First-principles data

When cubic MnS2 (#205) is calculated with SevenNet-0 (machine-learned potential), the volume is 14.0 Å³/atom.
We ran PBE+D3(BJ) on hexagonal ordered W0.5Mo0.5O2 (#187) (remark: doubtful) and found that its mean electronic relative permittivity is 9.312 and its long-wavelength refractive index (mean over directions) is 3.052.
We ran PBE on BeAl (P-6m2) (at 8 GPa) and found that its calculated band gap is 0.00 eV.
When Ru2GeSi (P21) (+1.5% uniaxial strain along [010], other dimensions held) is calculated with optB86b-vdW (remark: doubtful: the gap is so narrow that the bands may be crossed or inverted), the calculated band gap is 0.08 eV. In the lab, unstrained RuSi0.5Ge0.5 (alloy, P213) shows a band gap of 0.2 eV (electrical transport).
We ran SevenNet-0+D3(BJ) (machine-learned potential) on orthorhombic ordered Sn0.5Si0.5O2 (#22) and found that its formation energy is -2.08 eV/atom.
We ran PBE on cubic PtIrSi (#216) and found that its volume is 15.3 Å³/atom.
We ran PET-MAD-S 1.6+D3(BJ) (machine-learned potential) on triclinic Al3GaB2N6 (#1) and found that its formation energy is -1.27 eV/atom.
We ran PBE+D3(BJ) on AlGaAsP (Pmm2) (+2.4% biaxial strain in the (010) plane, other dimensions held) and found that its calculated band gap is 1.31 eV.
When Sc2GeSiO7 (Cm) is calculated with PBE0, the calculated band gap is 7.13 eV.
We ran PET-OMAD-S (machine-learned potential) on rhombohedral Si7Ge3Sn4 (#160) (+3% biaxial strain in the (10-10) plane) and found that its volume is 25.1 Å³/atom.
We ran HSE06 on WGeO4 (F-43m) (at 1.5 GPa) and found that its calculated band gap is 3.68 eV.
When trigonal HfZrTi2W8 (#156) (+1.2% biaxial strain in the (0001) plane) is calculated with PBE, the calculated band gap is 0.00 eV.
When fluorite TiO2 is calculated with PBEsol, the density is 4.880 g/cm³, the mean distance to the nearest neighbour is 2.067 Å, the lattice constant a is 4.773 Å and the mean distance from the Ti site to its 8 nearest neighbours is 2.067 Å. As measured, TiO2 (tetragonal) has a density of 4.26 g/cm³ (colourless tetragonal form).
When hexagonal In2GaAlSe6 (#187) is calculated with PW91 (remark: doubtful: it includes the strain energy of another functional's geometry), the formation energy is -0.48 eV/atom.
When orthorhombic ZrHfSiGe (#47) (on the lattice of ZrTiSiGe) is calculated with PBEsol, the calculated band gap is 0.00 eV.
When hexagonal InGaSSe (#187) (at 2 GPa) is calculated with PBE+D3(BJ), the lowest optical phonon at the zone centre (negative if imaginary) is 26.87 cm⁻¹.